CaZrTi2O7 in C2 | DSH | theoretical E_g 7.07 eV
SnZr3STe7 in P3m1, -3.6% biaxial strain in the (0001) plane, other dimensions held | MS2 | density of electronic states g(E) within roughly 0.4 eV on either side of the Fermi level 0.364 states/eV per atom
MgLuAlO4 in Imma | DFT-PBEsol | ε(0) 12.6
Au2Pd2In in C2/m | DFT-PBEsol | transverse sound velocity v_t of the polycrystalline aggregate 1.513 km s⁻¹ | θ_D^el 200.6 K
SrAg5 in F-43m | vdW-DF | mean atomic volume 22.9 Å^3/atom [observed: SrAg5 (P6/mmm): volume 21.47 Å³/atom (diffraction)]
BaCaCdAs2 in Cmc2_1 | DFT-r2SCAN | D_calc 5.128 g/cm3 | average distance from each atom to its closest neighbor 2.890 angstrom | lattice constant a 4.458 angstrom | unit-cell parameter b 17.84 angstrom | c-axis length 7.160 angstrom | average As-site bond length (first coordination sphere) 3.008 angstrom
Ta2ZnC in R-3m | DFT-PBEsol | bulk resistivity at room temperature 30.3 micro-ohm cm
NaAuBaTe2 in P2/c | DSH | theoretical E_g 2.99 eV
Mg2CdO3 in P-3m1, -0.8% biaxial strain in the (10-10) plane | DFT-PBEsol (remark: without LO-TO splitting) | highest Γ-point phonon frequency 586 cm^-1
CdAt2 in R-3m | HSE06+D3 | lattice constant a 4.371 angstrom | c-axis length 21.66 angstrom | D_calc 7.402 g/cm3 | average distance from each atom to its closest neighbor 3.086 angstrom | shortest center-to-vertex distance in the Cd coordination polyhedron 3.086 angstrom | longest Cd bond length in the first coordination shell 3.086 angstrom
Y6Al2N in Fm-3m | MS-B86bl | formation energy -0.56 eV per atom
Sr3S2Se in P-3m1 | B3LYP | theoretical minimum direct band gap 4.227 eV
K2AgSb in Cmcm | DFT-PBEsol | mean atomic volume 33.1 Å^3/atom [observed: K2AgSb (C2221): volume 33.97 Å³/atom (diffraction)]
CsNaLiAs in R3m | DFT-PBEsol | softest optical mode frequency at q = 0 (negative if unstable) 52.81 cm^-1
Fe3CoSn8 in P422 | PET-OMat-S (machine-learned potential) (remark: not the ground state) | VRH shear modulus G 51.98 GPa | aggregate Young's modulus Y (VRH) 126.7 GPa | maximum zone-centre phonon frequency ω_max of the modelled cell 194.7 cm^-1 | E_mix (ref. FeSn2 and CoSn2, both I4/mcm) 15.26 meV atom⁻¹ | Poisson's ratio ν_H in the Hill approximation 0.219 | longitudinal acoustic velocity (polycrystalline average) 4.124 km s⁻¹
Ga2Al2N3P in P3m1, +1.6% biaxial strain in the (0001) plane, other dimensions held | DFT-PBEsol | softest optical mode frequency at q = 0 (negative if unstable) 74.10 cm^-1